Simulation summary

## Ga3InSe2S2 [P3m1], pressurized to 1.5 GPa
SevenNet-0+D3(BJ) (machine-learned potential) results
volume: 23.4 Å³ per atom

## InTeI [P2_1/c]
rev-vdW-DF2 results
volume: 37.3 Å³ per atom
experiment: volume = 38.96 Å³/atom (diffraction)

## Sn2CaPbO6 [P4/mmm]
GGA-PBE results
volume: 13.7 Å³ per atom

## Eu3Pd4In4 [I-43m]
GGA-PBEsol results
volume: 24.0 Å³ per atom

## YGaN2 [P4/mmm]
AM05 results
volume: 12.5 Å³ per atom

## w-indium mononitride, (0001) biaxial strain, ε = +0.75%
PET-OMAD-S (machine-learned potential) results
volume: 15.7 Å³ per atom
experiment: unstrained InN (P63mc): volume = 15.39 Å³/atom (diffraction)

## Ni4HgCdO8 [I-4m2]
GGA-PBE results
volume: 11.4 Å³ per atom

## HfZr3O8 [Amm2], +0.5% biaxial strain in the (010) plane
GGA-PBEsol results
volume: 11.1 Å³ per atom

## Ti3Hf2N5 [Immm], (001) biaxial strain, ε = +1.6%
CHGNet 0.3.0 (machine-learned potential) results
volume: 10.6 Å³ per atom

## rock-salt vanadium monohydride
r²SCAN results
volume: 7.6 Å³ per atom

## BaTiO3 [Amm2], +2% biaxial strain in the (010) plane
rigid-ion Morse (force field) results
remark: doubtful
volume: 13.2 Å³ per atom
experiment: unstrained BaTiO3 (Amm2): volume = 12.87 Å³/atom (diffraction)

## ZrMoN2 [P-3m1], at 5 GPa
MACE-MPA-0 (machine-learned potential) results
volume: 11.2 Å³ per atom